First-principles data

r2SCAN+D3(BJ) gives TaNb2MoS8 in Pmm2 (uniaxial strain ε = -0.5% along [100]) a volume of 19.0 Å^3/atom.
SOGGA predicts that La8As4Sb3P in I4/mmm (uniaxial strain ε = +1.5% along [001]) has a volume of 30.1 Å^3/atom.
MACE-MPA-0 (machine-learned potential) predicts that CrNi3 in Pmmm has a volume of 11.1 Å^3/atom.
MACE-MPA-0 (machine-learned potential) gives Mg4CuSe5 in Immm a volume of 20.3 Å^3/atom.
GGA-PBEsol predicts that Nb4MgC2As in P-6m2 has a volume of 14.9 Å^3/atom.
HISS predicts that SnTiVN4 in Cmc21 has a volume of 9.9 Å^3/atom.
r²SCAN predicts that NaCuSe in Cmme (remark: doubtful: it relaxed to a cell whose proportions differ from the given one's by over 8%) has a volume of 24.6 Å^3/atom. In experiments on NaCuSe (P4/nmm), the volume is 19.11 Å³/atom (diffraction).
PET-OMat-S (machine-learned potential) predicts that WFeB2 in Pnma has a volume of 9.2 Å^3/atom.
r2SCAN+D3(BJ) gives TaTiVWS8 in P2/m a volume of 18.6 Å^3/atom.
HSE06 gives naquite (iron monosilicide) a volume of 10.5 Å^3/atom.
PBEsol+D3 predicts that Cs2MgGeS4 in I-42m has a volume of 27.2 Å^3/atom.
HSE06 predicts that PdNiIn4 in P4/mmm has a volume of 20.7 Å^3/atom.
vdW-DF2 gives orthorhombic potassium niobate (P = 2.5 GPa) a volume of 13.7 Å^3/atom. In the lab, KNbO3 (Amm2) at ambient pressure shows a volume of 12.94 Å³/atom (diffraction).
vdW-DF3-opt2 gives HfTaSe4 in P-3m1 a volume of 23.1 Å^3/atom.
r²SCAN gives WCr2PtC in P4/mmm ((001) in-plane biaxial strain of -0.5%) a volume of 12.6 Å^3/atom.
WC gives Sc3Cu2Cd in P4/mmm a volume of 17.8 Å^3/atom.
PET-OMat-S (machine-learned potential) predicts that Sn4PbSe5 in I4/m has a volume of 28.3 Å^3/atom.
LDA predicts that AgF2H in R-3m (-1% biaxial strain in the (0001) plane) has a volume of 13.2 Å^3/atom.
HSE12 gives In4GaN5 in I-4 ((001) in-plane biaxial strain of -1.2%) a volume of 14.3 Å^3/atom.
r2SCAN+D3(BJ) predicts that Hf4O4TeS3 in I4mm (I4mm atomic arrangement with 57% mixed pairs) has a volume of 16.5 Å^3/atom.
PET-OMat-S (machine-learned potential) predicts that Ta3NbN4 in Imm2 ((010) in-plane biaxial strain of -0.5%) has a volume of 10.9 Å^3/atom.
AM05 gives InPbI3 in Cmcm a volume of 40.0 Å^3/atom.
PBEsol+D3(BJ) predicts that Be3CdS4 in P-43m has a volume of 16.2 Å^3/atom.
r²SCAN gives InGa6Sb5As2 in R3m ((0001) in-plane biaxial strain of +1.5%) a volume of 28.6 Å^3/atom.
MACE-MPA-0 (machine-learned potential) predicts that Ca4TiN4 in P-1 (-1% uniaxial strain along [001]) has a volume of 15.9 Å^3/atom. When unstrained Ca4TiN4 (P-1) is measured, the volume is 15.77 Å³/atom (diffraction).
GGA-PBEsol predicts that Sc4In3N7 in I4/mmm has a volume of 11.8 Å^3/atom.
rev-vdW-DF2 gives TiSnPtS6 in P3m1 ((0001) in-plane biaxial strain of +1.6%) a volume of 20.7 Å^3/atom.
GGA-PBEsol predicts that SnPtO4 in Cmmm ((100) in-plane biaxial strain of -1.5%) has a volume of 11.2 Å^3/atom.
PET-OMat-S (machine-learned potential) gives CrRu3 in Pm-3m a volume of 13.4 Å^3/atom.
r²SCAN gives In4B3P7 in Imm2 (at 6 GPa) a volume of 17.7 Å^3/atom.
r²SCAN predicts that Cs2PtBi2 in Cmcm has a volume of 42.0 Å^3/atom.
r²SCAN gives PtPdPb4 in P4/mmm a volume of 25.6 Å^3/atom.